orthorhombic Mo₂InN₃ [Cmcm]
functional: r2SCAN meta-GGA
formation enthalpy: -0.15 eV atom⁻¹

Nb3In [P2/m]
functional: r2SCAN meta-GGA
computed band gap: 0.00 eV
expt.: Nb3In (Pm-3n): band gap 0 eV (a metal, no gap)

trigonal LiCsCl₂ [P3₁21]
functional: PBE0
width of the electrochemical stability window vs. Li: 3.90 V

triclinic bismuth zinc titanate [P1]
functional: r2SCAN+D4
volume: 15.1 Å^3/atom

triclinic RuCaO₄ [P1̄]
functional: r2SCAN meta-GGA
net spin moment: 0.00 μB/atom

(112)-oriented tetragonal Cd₂AuRh₃Y₂ surface [P4̄m2]
functional: r2SCAN+rVV10
workfunction: 3.96 eV

triclinic NiCoThLa₁₀Sb₁₁ [P1]
functional: r2SCAN meta-GGA
K0: 61 GPa

triclinic CrGaGeS₅ [P1̄]
functional: r2SCAN+rVV10
remark: the magnetic order is undecided
highest magnetic moment on any atom: 2.79 μB
spontaneous magnetization: 0.20 T
min(E_non-FM) − EFM: 0.0 meV per magnetic atom

rhombohedral ScBiSe₃ [R3m]
functional: r2SCAN+rVV10
ρ: 6.17 g/cc
energy relative to the most stable decomposition products: 42 meV/atom
energy of cohesion: 4.14 eV atom⁻¹

tetragonal TiMnN [P4/mmm]
functional: GGA-PBEsol
net spin moment: 0.12 μB/atom

tetragonal Cu₃Hf₂Li₃ [P4/mmm]
functional: r2SCAN meta-GGA
shear modulus: 21 GPa
Young's modulus of elasticity: 53 GPa

Bi3TcO7 [P21]
functional: HSE06 hybrid DFT
computed band gap: 0.00 eV

InSn2Te [P-3m1], start: HSE06
functional: G0W0@HSE06 with spin-orbit coupling
G0W0 class margin: 0.04 eV
E_inv (G0W0, negative for inverted bands): -0.04 eV
lasting inversion energy from one-shot GW: 0.00 eV

tetragonal Ti₂SiO₆ [P4₂/mcm]
functional: r2SCAN meta-GGA
formation enthalpy: -3.04 eV atom⁻¹

MoF4 [P63/m]
functional: r2SCAN+U+rVV10
min(E_non-FM) − EFM: -38.4 meV per magnetic atom

hexagonal Mn₃Zr₂Hf₂ [P6/mmm]
functional: r2SCAN meta-GGA
highest magnetic moment on any atom: 3.36 μB
spontaneous magnetization: 0.21 T
abs((N_↑ − N_↓)/(N_↑ + N_↓)) at EF: 4 %
min(E_non-FM) − EFM: -195 meV per magnetic atom

monoclinic TiAgO₂ [P2/m]
functional: r2SCAN+U
computed band gap: 0.00 eV

hexagonal GaAg [P6₃/mmc]
functional: the learned potential PET-MAD, at its own relaxed structure and not DFT's
equilibrium volume predicted by a machine-learned interatomic potential: 19.26 Å^3/atom
formation energy from a machine learning potential at its own optimized geometries: 0.162 eV atom⁻¹
MLIP energy above competing phases (MLIP-relaxed structures): 168 meV/atom
expt.: GaAg (Pm-3m): volume 15.94 Å³/atom (diffraction)

monoclinic Nb₃RhO₁₀ [Pm], double counting: following, bands: r2scan, kelvin: 600
functional: r2SCAN+DMFT at 600 K, paramagnetic
DMFT bandgap Eg in the PM phase: 0.0 eV
correlation-induced mass enhancement calculated with DMFT: 1.12
Sommerfeld coefficient γ per formula unit from DMFT: 4.6 mJ/(mol K²)
maximum persistent local magnetic moment along one axis in the paramagnetic state (DMFT): 0.12 μB
largest equal-time local moment along one axis in DMFT: 1.43 μB

ErFe3N4 [Amm2]
functional: r2SCAN meta-GGA
ρ: 6.79 g/cc
energy relative to the most stable decomposition products: 82 meV/atom
DOS(EF): 0.06 per eV per atom

tetragonal PtZnS₂ [P4̄2c]
functional: the learned potential PET-MAD, at its own relaxed structure and not DFT's
equilibrium volume predicted by a machine-learned interatomic potential: 17.58 Å^3/atom
formation energy from a machine learning potential at its own optimized geometries: -0.592 eV atom⁻¹
MLIP energy above competing phases (MLIP-relaxed structures): 176 meV/atom

PmMn2Ge2 [I4/mmm]
functional: r2SCAN meta-GGA
K0: 83 GPa

orthorhombic MgB₂C₆ [Cmce]
functional: r2SCAN meta-GGA
computed band gap: 0.62 eV

α-manganese(II) telluride [P6₃/mmc]
functional: r2SCAN meta-GGA
net spin moment: 0.00 μB/atom

Ca3Zn2O5 [P3m1]
functional: r2SCAN meta-GGA
highest magnetic moment on any atom: 0.23 μB
spontaneous magnetization: 0.01 T
abs((N_↑ − N_↓)/(N_↑ + N_↓)) at EF: 75 %
min(E_non-FM) − EFM: 4 meV per magnetic atom

hexagonal Mn₃Nb₂Ge [P6₃/mmc]
functional: r2SCAN meta-GGA
highest magnetic moment on any atom: 2.90 μB
spontaneous magnetization: 0.00 T
abs((N_↑ − N_↓)/(N_↑ + N_↓)) at EF: 0.00 %
min(E_non-FM) − EFM: -125 meV per magnetic atom

MgNb2N4 [C2/m]
functional: r2SCAN meta-GGA
formation enthalpy: -1.08 eV atom⁻¹

Pb3ZrO5 [P21/c]
functional: r2SCAN+rVV10
formation enthalpy: -2.08 eV atom⁻¹

tetragonal Cu₂Nb₂B [P4/mbm]
functional: r2SCAN meta-GGA
volume: 13.0 Å^3/atom

monoclinic Hf₂Au₂O₅ [C2/m]
functional: r2SCAN meta-GGA
formation enthalpy: -2.47 eV atom⁻¹

rhombohedral Mn ferrite [R3̄m]
functional: r2SCAN+U+rVV10
volume: 12.0 Å^3/atom
expt.: MnFe2O4 (Fd-3m): volume 10.96 Å³/atom (diffraction)

triclinic CrBiBPTe₆ [P1̄]
functional: r2SCAN+rVV10
volume: 29.2 Å^3/atom